Computed values

1. Ti3Cr3Al2C4 (P3m1), niobium substituting for titanium (site 3 of 3), 16.7% Nb: DFT-PBE unit-cell edge length a 3.011 Å, unit cell dimension c 17.87 Å, ⟨dNN⟩ (dopant site, 6-fold coordination) 2.228 Å, volumetric strain based on volume per atom 1.011 %
2. Hg2ZnTe3 (C2), silver substituting for mercury, 1 in 8: DFT-r2SCAN unit-cell edge length a 7.350 Å, unit-cell edge length b 4.770 Å, unit cell dimension c 10.26 Å, ⟨dNN⟩ (dopant site, 2-fold coordination) 2.721 Å, volumetric strain based on volume per atom -3.098 %
3. ScBAs2 (Cm): DFT-PBE unit-cell edge length a 15.41 Å, unit-cell edge length b 3.452 Å, unit cell dimension c 8.265 Å
4. Ba2AgSi3 (Fddd), arsenic substituting for silicon (site 2 of 2), 1 in 12: DFT-PBE unit-cell edge length a 8.638 Å, unit-cell edge length b 15.02 Å, unit cell dimension c 19.85 Å, ⟨dNN⟩ (dopant site, 3-fold coordination) 2.577 Å, volumetric strain based on volume per atom 0.197 %
5. FeB-type TiSi, germanium substituting for silicon, 6.25% Ge: DFT-PBEsol unit-cell edge length a 6.475 Å, unit-cell edge length b 3.628 Å, unit cell dimension c 4.977 Å, ⟨dNN⟩ (dopant site, 9-fold coordination) 2.593 Å, volumetric strain based on volume per atom 0.477 %
6. WMoTe4 (P-6m2), bismuth substituting for tungsten, 1 in 4: rev-vdW-DF2 unit-cell edge length a 3.570 Å, unit cell dimension c 14.68 Å, ⟨dNN⟩ (dopant site, 6-fold coordination) 3.088 Å, volumetric strain based on volume per atom 6.082 %
7. LaY2 (P-6m2): DFT-PBEsol unit-cell edge length a 3.613 Å, unit cell dimension c 17.23 Å
8. GeSi7 (R3m), aluminum substituting for germanium, 1 in 4: DFT-PBEsol unit-cell edge length a 3.861 Å, unit cell dimension c 38.03 Å, ⟨dNN⟩ (dopant site, 4-fold coordination) 2.418 Å, volumetric strain based on volume per atom 0.486 %
9. RuCuAl4 (R-3m): DFT-PBE unit-cell edge length a 4.118 Å, unit cell dimension c 20.43 Å
10. MgCd2Hg3S6 (Cm): DFT-r2SCAN unit-cell edge length a 7.193 Å, unit-cell edge length b 12.46 Å, unit cell dimension c 7.164 Å
11. θ-CuGa2: DFT-PBEsol unit-cell edge length a 2.801 Å, unit cell dimension c 5.755 Å, mass density 7.465 g/cm^3, ⟨dNN⟩ 2.512 Å, closest atom–atom distance 2.484 Å; vs measured: a = 2.83, c = 5.839 Å (θ, tetragonal)
12. orthorhombic Cu2CdGeS4, phosphorus substituting for sulfur (site 2 of 3), 1 in 16: DFT-PBE unit-cell edge length a 7.744 Å, unit-cell edge length b 6.630 Å, unit cell dimension c 6.372 Å, ⟨dNN⟩ (dopant site, 4-fold coordination) 2.323 Å, volumetric strain based on volume per atom 0.168 %
13. Cs3Rb3Cl3IBr2 (Cmm2): DFT-PBEsol unit-cell edge length a 5.816 Å, unit-cell edge length b 17.47 Å, unit cell dimension c 8.279 Å
14. YSe (I4/mmm), Cl substituting for Se, under -2.4% of biaxial strain in the (001) plane, 1 in 16: DFT-PBEsol unit-cell edge length a 3.928 Å, unit cell dimension c 5.704 Å, ⟨dNN⟩ (dopant site, 6-fold coordination) 2.830 Å, volumetric strain based on volume per atom -0.254 %
15. Be2YTaSi2 (P-3m1), La substituting for Y, 1 in 4: DFT-PBEsol unit-cell edge length a 3.720 Å, unit cell dimension c 7.434 Å, ⟨dNN⟩ (dopant site, 12-fold coordination) 3.008 Å, volumetric strain based on volume per atom 2.349 %
16. CsMgCl3 (P63/mmc): DFT-PBEsol unit-cell edge length a 7.188 Å, unit cell dimension c 6.142 Å, mass density 3.185 g/cm^3, ⟨dNN⟩ 2.712 Å, average distance d_avg from Cs to the 12 nearest atoms 3.683 Å; vs measured: a = 7.269, c = 6.187 Å, density 3.09 g/cm³ (hexagonal, CsNiCl3 type, single crystal, X-ray density)
17. ScInN2 (P2/m), selenium substituting for nitrogen (site 4 of 4), 16.7% Se: DFT-r2SCAN unit-cell edge length a 6.321 Å, unit-cell edge length b 3.293 Å, unit cell dimension c 8.324 Å, ⟨dNN⟩ (dopant site, 6-fold coordination) 2.742 Å, volumetric strain based on volume per atom 18.80 %
18. CdZnO2 (P3m1), under -2.4% of biaxial strain in the (0001) plane (on the ordered crystal's own axes): DFT-PBEsol unit-cell edge length a 3.292 Å, unit cell dimension c 5.759 Å
19. 1T-RhTe2 (P-3m1): DFT-PBEsol unit-cell edge length a 3.907 Å, unit cell dimension c 5.299 Å, mass density 8.487 g/cm^3, ⟨dNN⟩ 2.635 Å, closest atom–atom distance 2.635 Å; vs measured: a = 3.92, c = 5.41 Å (CdI2 type, high-temperature form, quenched from 1200 C, X-ray diffraction), density 8.26 g/cm³ (X-ray density)
20. LaYNb2O8 (C2), titanium substituting for niobium (site 1 of 2), 1 in 4: DFT-PBEsol unit-cell edge length a 7.088 Å, unit-cell edge length b 11.16 Å, unit cell dimension c 5.065 Å, ⟨dNN⟩ (dopant site, 4-fold coordination) 1.866 Å, volumetric strain based on volume per atom -0.719 %
21. Na2HgSn (F-43m): DFT-PBEsol unit-cell edge length a 7.199 Å, mass density 6.503 g/cm^3, ⟨dNN⟩ 3.117 Å, closest atom–atom distance 3.117 Å
22. Sc4IrCuZn2 (R-3m), Zr substituting for Sc (next to 1 Cu, 3 Ir and 4 Zn), 1 in 16: DFT-r2SCAN unit-cell edge length a 4.633 Å, unit cell dimension c 22.69 Å, ⟨dNN⟩ (dopant site, 8-fold coordination) 2.831 Å, volumetric strain based on volume per atom 0.297 %
23. SnSi4C5 (R3m), nitrogen substituting for carbon (site 4 of 5), 1 in 20: DFT-PBEsol unit-cell edge length a 3.172 Å, unit cell dimension c 39.07 Å, ⟨dNN⟩ (dopant site, 4-fold coordination) 1.953 Å, volumetric strain based on volume per atom -0.414 %
24. Ba2OI2 (Ibam), Te substituting for I, 25% Te: DFT-PBE unit-cell edge length a 7.783 Å, unit-cell edge length b 13.99 Å, unit cell dimension c 6.806 Å, ⟨dNN⟩ (dopant site, 10-fold coordination) 3.867 Å, volumetric strain based on volume per atom -0.234 %